Calculated properties

r²SCAN run on In2PBr (Pmn21), (100) surface, 8.3 Å film finished: E_vac − E_VBM = 5.10 eV
HSE03 run on cubic ordered Si0.375Ge0.625 (No. 215) finished: calculated bandgap = 0.73 eV
PBEsol run on monoclinic GaAl2 (No. 15), (001) slab, 9.2 Å film finished: workfunction = 4.06 eV
PBE run on hexagonal LiYGa4 (No. 187), neutral missing lithium atom (V_{Li}), 36-atom cell finished: electronic DOS in a window of about ±0.4 eV centered on the Fermi energy = 0.119 states/eV per atom
SevenNet-l3i5 (machine-learned potential) run on TaNbP2 (Cm), (010) surface, 5.0 Å film finished: E_surf = 2.41 J/m^2
PBEsol run on tetragonal strontium gallium tantalate (No. 124) finished: volume per atom = 12.3 Å3/atom; vs lab value: Sr2GaTaO6 (I4/m): volume 12.27 Å³/atom (298 K, diffraction)
PBE run on NiAs-type IrSn, (11-20) slab, 6.1 Å film finished: calculated bandgap = 0.00 eV
HSE06@PBE run on monoclinic SnSSe (No. 11), two-dimensional crystal, 3 layers finished: calculated minimum vertical band gap = 1.576 eV
RPBE run on MgCuAs (P4/nmm), (001) surface, 12.6 Å film (remark: doubtful) finished: electronic DOS in a window of about ±0.2 eV centered on the Fermi energy = 0.075 states/eV per atom
PBE+D3(BJ) run on monoclinic TiSnSSe3 (No. 8), two-dimensional crystal, 2 layers (remark: doubtful) finished: workfunction = 5.68 eV
PBE run on Ta3MoWC5 (Imm2) finished: E_form = -0.33 eV per atom
LDA run on monoclinic TiNbAl6 (No. 12) finished: electronic DOS in a window of about ±0.4 eV centered on the Fermi energy = 0.327 states/eV per atom